Calculated properties

1. Cu₄P₆N₁₂O in I4̄3m: r²SCAN volume 11.1 A^3/atom
2. C2H8FNOGe in P-1, at 4.5 GPa: HSE06+D3 volume 7.7 A^3/atom
3. WN (tungsten mononitride) in Pnma: GGA-PBEsol volume 10.0 A^3/atom [observed: WN (P-6m2): volume = 10.23 Å³/atom (diffraction)]
4. CsKCa2As2 in P4mm: r²SCAN volume 35.5 A^3/atom
5. Mg2PN3 in Cmc21, +2.4% biaxial strain in the (100) plane: HSE volume 11.1 A^3/atom [observed: unstrained Mg2PN3 (Cmc21): volume = 10.87 Å³/atom (diffraction)]
6. Cs₂Li₄UO₆ in P3̄m1: PET-OMat-S (machine-learned potential) volume 15.2 A^3/atom
7. W₂MoCo₃ in Pmm2, +1.2% biaxial strain in the (010) plane: HSE volume 12.9 A^3/atom
8. Nb₈Ag in I4/mmm: GGA-PBEsol volume 17.5 A^3/atom
9. HfMoSn₂S₈ in C2/m, +1.6% biaxial strain in the (001) plane: PET-OMAD-S (machine-learned potential) volume 22.9 A^3/atom
10. Ta4SnC2As in P-6m2, +0.8% biaxial strain in the (0001) plane: HSE12s volume 14.9 A^3/atom
11. MgV2O5 in Cmcm, +1.2% uniaxial strain along [001]: GGA-PBEsol volume 12.6 A^3/atom
12. BaAsO₃ in Fm3̄m: SevenNet-l3i5 (machine-learned potential) volume 13.7 A^3/atom
13. Al₆Pd₅Ni in Immm: r²SCAN volume 13.8 A^3/atom
14. ordered Si₀.₅Sn₀.₅ in P6₃mc: r2SCAN0 volume 26.5 A^3/atom
15. NaInHfF6 in P312, +2% biaxial strain in the (10-10) plane: r²SCAN volume 18.4 A^3/atom
16. BeCd₂SSe₂ in Imm2: r²SCAN volume 23.4 A^3/atom
17. CaFePtSi₂ in I4̄m2: SevenNet-l3i5 (machine-learned potential) volume 16.4 A^3/atom
18. Ti₂In in Cmcm: MACE-MPA-0 (machine-learned potential) volume 18.6 A^3/atom
19. alpha-zinc pyrovanadate: GGA-PBEsol volume 13.2 A^3/atom [observed: Zn2V2O7 (C2/m): volume = 12.71 Å³/atom (diffraction)]
20. KBaAs in P-62m: HSE volume 35.1 A^3/atom
21. Ni₂AgCu₅ in C2/m: EAM (force field) volume 12.5 A^3/atom
22. Li2SiWO6 in R3: MACE-MPA-0 (machine-learned potential) volume 10.4 A^3/atom
23. ZrRhCuIn in F-43m: r²SCAN volume 16.8 A^3/atom
24. In₃Ga₂As₃Sb₂ in Imm2, +1.5% uniaxial strain along [010]: TM volume 28.3 A^3/atom